Within PET-OMat-S (machine-learned potential), V3Mn3Sn2 in P-6m2, No. 187 is found to have an atomic volume of 15 Å³ per atom.
Within PET-OMat-S (machine-learned potential), EuMnO2 in R-3m (remark: not the ground state) is found to have an atomic volume of 14 Å³ per atom.
ordered Si0.75Ge0.25O2 in C2, No. 5 was studied in r²SCAN, where its atomic volume equals 14 Å³ per atom.
Within MACE-MPA-0 (machine-learned potential), RbTlGa2Se2Te2 in F222, No. 22 is found to have an atomic volume of 32 Å³ per atom.
Within PBE, VSnO4 in I41md is found to have an atomic volume of 11 Å³ per atom.
Ti3SnO8 in R-3, No. 148 was studied in MACE-MPA-0 (machine-learned potential), where its atomic volume equals 10 Å³ per atom.
Ti2TaMoSi4 in Pmm2, No. 25 was studied in r²SCAN, where its atomic volume equals 15 Å³ per atom.
LuN in Fm-3m was studied in MACE-MPA-0 (machine-learned potential), where its atomic volume equals 13 Å³ per atom. When it is measured, the volume is 13.53 Å³/atom (diffraction).
Within PBEsol, PtCuAl4 in R-3m, No. 166 is found to have an atomic volume of 16 Å³ per atom.
Pd3PtGe2Si2 in Pm, No. 6 was studied in PBEsol, where its atomic volume equals 15 Å³ per atom.
LaRu2Si2 in I4/mmm was studied in PBE, where its atomic volume equals 18 Å³ per atom.
Within PBE, CoCu2 in I4/mmm, No. 139 is found to have an atomic volume of 12 Å³ per atom.
CdZnSe2 in P-4m2 was studied in Stillinger-Weber (force field), where its atomic volume equals 25 Å³ per atom.
Within r2SCAN+D4, rocksalt cadmium sulfide in Fm-3m, No. 225 is found to have an atomic volume of 20 Å³ per atom. Experiment gives CdS (F-43m) a volume of 24.81 Å³/atom (diffraction).
Within PET-MAD-S 1.6 (machine-learned potential), beta-Ga2O3 in C2/m is found to have an atomic volume of 11 Å³ per atom. When Ga2O3 (C2/m) is measured, the volume is 10.44 Å³/atom (273 K, diffraction).
Within PET-MAD-S 1.6 (machine-learned potential), TiSi3C4 in P3m1, No. 156 is found to have an atomic volume of 11 Å³ per atom.
Mn2Fe4CoNi in P4mm, No. 99 was studied in PBEsol, where its atomic volume equals 11 Å³ per atom.
Within r2SCAN+D3(BJ), ordered In0.75Ga0.25Se0.5S0.5 in Pm, No. 6 is found to have an atomic volume of 27 Å³ per atom.
Within PET-OMat-S (machine-learned potential), GeSc2SeTe3 in Imm2, No. 44 is found to have an atomic volume of 28 Å³ per atom.
Within PBEsol, ordered CdTe0.5Se0.5 in P-4m2, No. 115 is found to have an atomic volume of 31 Å³ per atom.
Within MACE-MPA-0+D3(BJ) (machine-learned potential), ordered Ba0.5Sr0.5TiO3 in Fm-3m, No. 225 is found to have an atomic volume of 12 Å³ per atom.
RhCu2 in I4/mmm was studied in PBEsol, where its atomic volume equals 12 Å³ per atom.
Within r²SCAN, ZrTi2N2O in I4mm, No. 107 is found to have an atomic volume of 11 Å³ per atom.
ordered PdPtCd4Mg1.5Zn0.5 in Fmm2, No. 42 was studied in PBE, where its atomic volume equals 19 Å³ per atom.
α-molybdenum disilicide in I4/mmm, No. 139 was studied in PBEsol, where its atomic volume equals 13 Å³ per atom. When MoSi2 (I4/mmm) is measured, the volume is 13.42 Å³/atom (diffraction).
corundum-type indium oxide in R-3c, No. 167 was studied in SevenNet-0+D3(BJ) (machine-learned potential), where its atomic volume equals 13 Å³ per atom. Experiment gives In2O3 (R-3c) a volume of 12.61 Å³/atom (diffraction).
Within SevenNet-l3i5 (machine-learned potential), Ge9Sn2C in Cm is found to have an atomic volume of 23 Å³ per atom.
ordered Hf2.5Zr0.5AlN in Cm, No. 8 was studied in PET-MAD-S 1.6 (machine-learned potential), where its atomic volume equals 17 Å³ per atom.
Y2BiSb3O8Br2 in I4mm, No. 107 was studied in MACE-MPA-0+D3(BJ) (machine-learned potential), where its atomic volume equals 16 Å³ per atom.
Within PET-MAD-S 1.6 (machine-learned potential), ordered Cs0.5Rb0.5NaBeF4 in P3, No. 143 is found to have an atomic volume of 17 Å³ per atom.
Within rev-vdW-DF2, ordered W0.5Mo0.5O3 in Amm2, No. 38 is found to have an atomic volume of 13 Å³ per atom.
vacancy-ordered double perovskite rubidium hexachloropalladate was studied in r²SCAN, where its atomic volume equals 27 Å³ per atom. In experiments on Rb2PdCl6 (Fm-3m), the volume is 27.69 Å³/atom (diffraction).